Calculated properties

Compound; Space group; Case; Theory; Remark; Result; lab value
PdAu₃Zn₄; P4/mmm, No. 123; -; r2SCAN; -; "lattice parameter a 3.105 Å; lattice parameter c 12.62 Å; density ρ 13.09 g cm⁻³; ⟨d_NN⟩ 2.691 Å"; -
GdIrSi₃; I4mm, No. 107; -; PET-OMat-S (machine-learned potential); without LO-TO splitting; highest-frequency Γ mode without LO–TO splitting 406 1/cm; -
Sr₂BaGa; P4mm, No. 99; -; HSE06; -; enthalpy of formation -0.19 eV/atom; -
V3S2; I4/mmm; -; HSE06+D3(BJ); "doubtful: this method may have relaxed the cell to another structure than the given one; without LO-TO splitting"; highest-frequency Γ mode without LO–TO splitting 439 1/cm; -
CdMg₂S₂Se; R3m, No. 160; at 4 GPa; PBEsol; -; volume per atom 22.9 A^3/atom; -
CaPbSO6; P312; -; LDA; -; ε(0) 15.4; -
GeS₂ (germanium disulfide); I4̄2d, No. 122; -; PBEsol; -; ε(0) 9.2; -
CuSeO3; P-1; at 4 GPa; HSE06+D3(BJ); not the ground state; largest on-site spin moment 0.756 Bohr magnetons; CuSeO3 (monoclinic, P21/c) at ambient pressure: ordered moment = 0.73 μB (for Cu, 1.5 K, neutron diffraction)